Calculated properties

1. SnCSi [C2/m]: LDA (remark: without LO-TO splitting) top optical phonon 1005 cm-1
2. BaGaBO3H2 [P63/m]: SevenNet-l3i5+D3(BJ) (machine-learned potential) (remark: without LO-TO splitting) top optical phonon 1572 cm-1
3. lead zirconate titanate 50/50 [Pmm2]: SevenNet-0 (machine-learned potential) (remark: without LO-TO splitting) top optical phonon 714 cm-1
4. MnFePd2 [P4/mmm]: PET-OMat-S (machine-learned potential) (remark: not the ground state; without LO-TO splitting) top optical phonon 225 cm-1
5. Mg₅CuO₆ [Cm]: SevenNet-0 (machine-learned potential) (remark: without LO-TO splitting) top optical phonon 546 cm-1
6. L10 PtNi, at 16 GPa: MEAM (force field) (remark: without LO-TO splitting) top optical phonon 279 cm-1
7. carbon, two-dimensional crystal, +1.5% uniaxial strain along a shortest lattice vector: PET-MAD-S 1.6 (machine-learned potential) (remark: without LO-TO splitting) top optical phonon 1362 cm-1
8. SnZnO₂ [P3m1]: MACE-MPA-0+D3(BJ) (machine-learned potential) (remark: without LO-TO splitting) top optical phonon 554 cm-1
9. zinc monoselenide [P4/nmm], -1.5% biaxial strain in the (001) plane: PET-MAD-S 1.6+D3(BJ) (machine-learned potential) (remark: without LO-TO splitting) top optical phonon 256 cm-1; vs experiment: unstrained ZnSe (zinc blende, F-43m): highest zone-centre phonon 205 cm⁻¹ (powder, 300 K, Raman scattering)
10. MgCdPI [P3m1], +1% biaxial strain in the (0001) plane, other dimensions held: PET-OMAD-S+D3(BJ) (machine-learned potential) (remark: without LO-TO splitting) top optical phonon 398 cm-1
11. LiNbO3-type lithium metatantalate, +0.75% uniaxial strain along [11-20]: r2SCAN (remark: without LO-TO splitting) top optical phonon 916 cm-1
12. SrMgO₂ [P4/mmm]: PBEsol (remark: without LO-TO splitting) top optical phonon 480 cm-1
13. YAlBN₃ [P3m1]: PET-OMAD-S (machine-learned potential) (remark: without LO-TO splitting) top optical phonon 1029 cm-1
14. SnO2 [P3221], on the lattice of TiO2: PBE (remark: without LO-TO splitting) top optical phonon 724 cm-1; vs experiment: unstrained SnO2 (rutile, P42/mnm): highest zone-centre phonon 779.5 cm⁻¹ (powder, 80 K, Raman spectroscopy)
15. Cs₂AuCl₄ [I4/mmm]: SevenNet-l3i5 (machine-learned potential) (remark: without LO-TO splitting) top optical phonon 268 cm-1
16. alpha-calcium difluoride, on the lattice of CdF2: PBE (remark: without LO-TO splitting) top optical phonon 312 cm-1; vs experiment: unstrained CaF2 (fluorite, Fm-3m): highest zone-centre phonon 320 cm⁻¹ (Raman spectroscopy)